Crystal & Symmetry & System & measured & Theory & Result \\
\hline
monoclinic GeHfO$_8$Si$_2$ & C2 & - & - & SevenNet-l3i5+D3(BJ) (machine-learned potential) & Voigt–Reuss–Hill shear modulus 19.01 GPa; VRH Young's modulus 36.55 GPa; Poisson's ratio (Hill) -0.039; polycrystalline longitudinal elastic wave velocity v$_l$ 3.109 km/s; polycrystalline shear wave velocity 2.239 km/s; Debye temperature from elastic wave velocities 286.7 K \\
wurtzite lithium chloride & - & - & LiCl (Fm-3m): volume = 17.00 Å³/atom (diffraction) & WC & V/N 20.6 Å³/atom \\
trigonal Cu$_2$AuIn$_2$ intermetallic & P3m1 & +2% (10$\bar{1}$0) biaxial strain & - & GGA-PBEsol & near-Fermi-level density of states (DOS, window half-width ≈ 0.2 eV) 0.253 states/eV per atom; E$_{strain}$ 6.586 meV per atom; average in-plane stress (tensile positive) 3.049 GPa \\
SnSi2O6 & C2 & -1.5% biaxial strain in the (001) plane & - & rigid-ion Morse (force field) & V/N 14.4 Å³/atom \\